Simulation summary

Formula; Space group; Case; Method; Remark; Result; experiment
MgZn5O6; P-3m1; -0.5% [0001] uniaxial strain; r2SCAN meta-GGA; -; mean transverse strain ε_trans 0.135 %; -
Li2BaCaAs2; P-3m1; -; MACE-MPA-0 (machine-learned potential); -; frequency of the lowest Γ-point optical mode (negative values denote imaginary frequencies) 72.88 cm^-1; -
Pd2CuSn4; R-3m; at 4 GPa; BEEF-vdW; -; electronic density of states near the Fermi level (within about 0.2 eV) 0.385 states/eV per atom; -
Sr2AgAuO4; C2/m; -; r2SCAN meta-GGA; doubtful; "one-third of the trace of the high-frequency dielectric tensor 8.182; directionally averaged long-wavelength refractive index 2.861"; -
Mo6RhAl; Pm-3; -; r2SCAN meta-GGA; -; "ρ 9.648 g cm⁻³; ⟨dNN⟩ 2.531 Å; cell parameter a 4.952 Å; average distance from the Rh site to its 12 nearest neighbors 2.774 Å"; -
TiGeO4; I-4m2; +1% isotropic strain within the (001) plane; r2SCAN meta-GGA; -; εzz (z normal to the (001) plane) -1.114 %; -
RhCu2Al3; Cmmm; -; GGA-PBEsol; -; ΔEf -0.5 eV atom⁻¹; -
AlB3N4; Cm; -; vdW-DF-C09; -; cell volume per atom 9 A^3/atom; -
LaScSe2; R-3m; -; r2SCAN meta-GGA; -; ΔEf -2.0 eV atom⁻¹; -
MnPd; Cmmm; -; PBEsol+DMFT; not the ground state; "largest long-lived d-shell local moment in the paramagnetic state 3.886 μ_B; maximum equal-time d-shell moment 3.980 μ_B"; -
ordered InAs0.5P0.5; P4/mmm; -; r2SCAN-L; -; cell volume per atom 22 A^3/atom; -
Ni2AuSn; Cmcm; -; r2SCAN meta-GGA; -; electronic density of states near the Fermi level (within about 0.2 eV) 0.523 states/eV per atom; -
NaPt2Se3; R-3m; -; r2SCAN0; -; cell volume per atom 23 A^3/atom; -
theta-Al2Cu; I4/mcm; -; GGA-PBEsol; -; cell volume per atom 14 A^3/atom; volume = 14.96 Å³/atom (diffraction)
YCu4Zn2; I4/mmm; +2.25% biaxial strain parallel to (001), zero out-of-plane strain; GGA-PBEsol; -; "electronic density of states near the Fermi level (within about 0.2 eV) 0.467 states/eV per atom; mean in-plane stress σ∥ (positive = tensile) 5.603 GPa"; -
Mg6SeO5; P31m; -; BLYP; -; mixing energy relative to MgSe and MgO in the P63mc structure 74.55 meV atom⁻¹; -
ordered CuBr0.5I0.5; P4_2cm; -; PBEsol+D3(BJ); -; frequency of the lowest Γ-point optical mode (negative values denote imaginary frequencies) -58.39 cm^-1; -
tetragonal BaO2; -; +2.4% shear, axes [001] and [110]; GGA-PBEsol; -; calculated energy gap 2.1 eV; -
MgCd2O3; Cc; -; GGA-PBEsol; doubtful; "one-third of the trace of the high-frequency dielectric tensor 5.550; directionally averaged long-wavelength refractive index 2.356"; -
AuAgCu; I4mm; -; PET-OMAD-S (machine-learned potential); -; cell volume per atom 15 A^3/atom; -
ScAl2Si; I-4m2; -; GGA-PBEsol; -; "(ρλ)_avg over directions 14.09 10⁻¹⁶ Ω m²; basal-plane resistivity scaling figure of merit (ρ0λ) 13.87 10⁻¹⁶ Ω m²; (ρλ)_c 14.55 10⁻¹⁶ Ω m²; Hill-averaged Poisson ratio 0.183; polycrystalline P-wave velocity 7.868 km/s; polycrystalline transverse sound velocity 4.902 km/s"; -
Ti8NbVCo2; I4/mmm; -; GGA-PBEsol; -; ΔEf -0.1 eV atom⁻¹; -
TiZn2Si; P4/mmm; -1% biaxial strain in the (001) plane; DFT-LDA; -; "electronic density of states near the Fermi level (within about 0.2 eV) 0.298 states/eV per atom; Fermi-surface average of vF 6.259 10⁵ m/s; ΔE vs. the undeformed cell 2.524 meV atom⁻¹; mean in-plane stress σ∥ (positive = tensile) -3.081 GPa"; -
Sr2RhAuN; P4/mmm; -; HSE06 hybrid DFT; -; calculated energy gap 0.0 eV; -
GaAl2P2As; I-4m2; -; GGA-PBEsol; -; calculated energy gap 1.4 eV; -
InYTe2; R3m; -; vdW-DF2; -; me* 0.52 m_0; -
MgBeZnTe3; P3m1; -; r2SCAN meta-GGA; -; "frequency of the lowest Γ-point optical mode (negative values denote imaginary frequencies) 37.86 cm^-1; orientation-averaged phonon thermal conductivity at 300 K 12.13 W/(m·K); lattice thermal conductivity κ⊥ (normal to c) at 300 K 13.37 W/(m·K); phonon thermal conductivity along the c-axis at 300 K 9.644 W/(m·K); lattice thermal conductivity (κxx + κyy + κzz)/3 at 300 K with one isotope per element 12.82 W/(m·K)"; -
LiLaScCd; F-43m; -; r2SCAN meta-GGA; -; ΔEf -0.1 eV atom⁻¹; -
ordered Sc0.5Al0.5N; P3m1; +1% isotropic strain within the (11-20) plane; GGA-PBEsol; -; "ΔE vs. the undeformed cell 1.701 meV atom⁻¹; mean in-plane stress σ∥ (positive = tensile) 2.393 GPa"; -
TiZrNi2; Amm2; on the lattice of ScZrNi2; r2SCAN meta-GGA; -; "electronic density of states near the Fermi level (within about 0.2 eV) 0.881 states/eV per atom; Fermi-surface average of vF 2.606 10⁵ m/s; ħω_p (directional average) 3.550 eV; (ρλ)_avg over directions 12.18 10⁻¹⁶ Ω m²"; -
MgCd3SeTe3; P3m1; -; PET-MAD-S 1.6 (machine-learned potential); -; cell volume per atom 33 A^3/atom; -
YPtNi; Imma; -; GGA-PBEsol; -; cell volume per atom 16 A^3/atom; -